HSE06@PBE predicts that magnesium monoxide (P4₂/mnm, #136) has a theoretical band gap of 5.0 eV. Experiment gives MgO (Fm-3m) a band gap of 7.8 eV.
DFT (r2SCAN) gives CoNi₂Si₆ (Immm, #71) (+2% uniaxial strain along [010], other dimensions held) a theoretical band gap of 0.0 eV.
DFT-PBE predicts that Pb₃ZrTi₂O₉ (Pm, #6) has a theoretical band gap of 2.1 eV.
DFT-PBE predicts that PtAg (P6̄m2, #187) has a theoretical band gap of 0.0 eV.
DFT-PBEsol predicts that PtTa4C4Sn (P3m1) (at 4.5 GPa) has a theoretical band gap of 0.0 eV.
HSE06@PBE predicts that BC₂N (Pmm2, #25) (-2.25% biaxial strain in the (100) plane, other dimensions held) has a theoretical band gap of 2.9 eV. When unstrained BC2N (phase not stated) is measured, the band gap is 2.0 eV.
DFT-PBE gives Pd₁₂Sn₃Sb (Pmm2, #25) a theoretical band gap of 0.0 eV.
mBJ predicts that hafnium titanate (C2/m, #12) (+1.6% biaxial strain in the (001) plane) has a theoretical band gap of 3.8 eV. In the lab, HfTiO4 (orthorhombic, Pbcn) shows an optical gap of 3.42 eV (film, annealed, indirect allowed transition, XPS Hf:Ti 0.38:0.62, optical absorption).
GW (G0W0@PBE) predicts that Al₂SeS (P3m1, #156) (+1.6% biaxial strain in the (0001) plane) has a theoretical band gap of 2.1 eV.
DFT-PBEsol gives SnGe₂SeTe₂ (P3m1, #156) a theoretical band gap of 0.3 eV.
PBE0@PBE gives wurtz-stannite Li₂CdSnS₄ a theoretical band gap of 3.7 eV. Experiment gives it a band gap of 3.26 eV (orthorhombic).
hybrid DFT (HSE06) predicts that InNbC₂ (P6₃mc, #186) (on the lattice of InVC2) has a theoretical band gap of 0.9 eV.